Sr<sub>2</sub>HfTiO<sub>6</sub> (P4/m), -1.5% isotropic strain within the (001) plane
functional: PBE
lattice strain Δd/d<sub>0</sub> of the (001) planes: 0.984 %

FeNi<sub>2</sub>Zn (Pmmm)
functional: PBE
net magnetization: 0.90 μB per atom

TiGeO4 (Cmmm), on the lattice of SnGeO4
functional: r²SCAN
lowest zone-center optical phonon frequency (negative if imaginary): -71.14 cm⁻¹

Zr<sub>4</sub>CN<sub>3</sub> (Pm-3m)
functional: PBE
polycrystalline Poisson's ratio ν (Hill average): 0.232
isotropic aggregate V<sub>P</sub>: 8.056 km/s
transverse elastic wave velocity in the polycrystal: 4.757 km/s
elastic Debye temperature θ<sub>D</sub>: 678.6 K

Li<sub>2</sub>Au (I4/mcm)
functional: LDA
ΔE<sub>f</sub>: -0.44 eV/atom

Hf<sub>2</sub>CN (R-3m)
functional: PBE
N(E) within ~0.2 eV of E<sub>F</sub>: 0.226 states/eV per atom
⟨v<sub>F</sub>⟩: 8.865 10⁵ m/s

rutile VO<sub>2</sub> (P4<sub>2</sub>/mnm)
functional: r²SCAN
N(E) within ~0.2 eV of E<sub>F</sub>: 0.438 states/eV per atom
spin polarisation of the electronic states near the Fermi level: 100 %
maximum local spin moment: 1.112 Bohr magnetons

Al<sub>2</sub>O<sub>3</sub> (R3m)
functional: PBE
remark: without LO-TO splitting
highest Γ-point phonon frequency: 824 cm⁻¹
expt.: Al2O3 (corundum, R-3c): highest zone-centre phonon = 751 cm⁻¹ (ceramic, Raman backscattering)

α-Mg, under uniaxial strain of +2.25% in the [11-20] direction, other dimensions fixed
functional: PBE+D2
N(E) within ~0.2 eV of E<sub>F</sub>: 0.406 states/eV per atom
σ<sub>uniaxial</sub> (tensile > 0): 1.180 GPa

beta-Li2TiO3 (C2/c), -1% biaxial strain in the (100) plane
functional: rigid-ion Morse (force field)
average volume per atom: 9.0 Å³ per atom
expt.: unstrained Li2TiO3 (C2/c): volume = 8.86 Å³/atom (diffraction)

cubic perovskite LaCoO<sub>3</sub>
functional: r²SCAN
remark: doubtful
net magnetization: 0.32 μB per atom
expt.: LaCoO3 (phase not stated): saturation moment per atom = 0.14 μB (epitaxial film under tensile strain)

SnGeTiSiO<sub>8</sub> (Imm2)
functional: PBE
computed band gap: 1.80 eV